- YHfNi4Ga2 (P-6m2): r2SCAN+rVV10 V/N 15.0 Å3/atom
- B3PAsSb (Cm), -1.6% uniaxial strain along [100]: PET-OMAD-S (machine-learned potential) V/N 13.9 Å3/atom
- In4PAs3 (Pmm2): DFT-HSE06 V/N 27.7 Å3/atom
- Rb2CdF4 (I4/mmm): DFT-r2SCAN V/N 19.4 Å3/atom
- In2Al2P3As (Cmm2): PET-OMat-S+D3(BJ) (machine-learned potential) V/N 23.3 Å3/atom
- SnSiGe2 (Pmm2): DFT (LDA) V/N 24.2 Å3/atom
- K3ScCl6 (R-3), under uniaxial strain of +0.8% in the [0001] direction: HSE12 V/N 31.2 Å3/atom
- CdZnSeTe (Pmm2): DFT-PBEsol V/N 27.9 Å3/atom
- Cd6PtAg (Amm2): DFT-PBEsol (remark: doubtful: it relaxed to a cell whose proportions differ from the given one's by over 8%) V/N 19.9 Å3/atom
- thortveitite-type dicalcium diarsenate: MACE-MPA-0+D3(BJ) (machine-learned potential) V/N 14.6 Å3/atom
- LaCuIn (P6_3/mmc): AM05 V/N 23.1 Å3/atom
- Cs3KH4 (Pm-3m): MS1 V/N 31.6 Å3/atom
- Ag4TiTe4 (I-42m), -4.5% biaxial strain in the (110) plane: DFT-HSE06 V/N 28.3 Å3/atom
- WC-type NbN (P-6m2), -1% biaxial strain in the (10-10) plane: DFT-r2SCAN V/N 10.7 Å3/atom; vs experiment: unstrained NbN (P-6m2): volume = 10.44 Å³/atom (diffraction)
- PtAg3 (Pm-3m), under uniaxial strain of -1% in the [001] direction: WC V/N 16.3 Å3/atom
- NaOsF6 (R-3m): DFT-r2SCAN V/N 13.5 Å3/atom
- ScMoC2 (P6_3/mmc): HSE12+SOC V/N 10.9 Å3/atom
- CaPdGaGe (R3m): DFT-PBEsol V/N 20.5 Å3/atom
- Y2Ag2Se3S (Cm), at 2 GPa: DFT-r2SCAN V/N 24.4 Å3/atom
- CsAuZnTeSe (C2/m): r2SCAN+D4 V/N 31.7 Å3/atom
- AgPdSn (Amm2): PET-OMat-S (machine-learned potential) V/N 19.0 Å3/atom
- Ga4NP2As (Pmm2): vdW-DF2 V/N 20.8 Å3/atom
- ZrNb2 (Cmcm): DFT-PBEsol V/N 18.9 Å3/atom
- ZnRh2NiC (P4/mmm): MS1 V/N 11.9 Å3/atom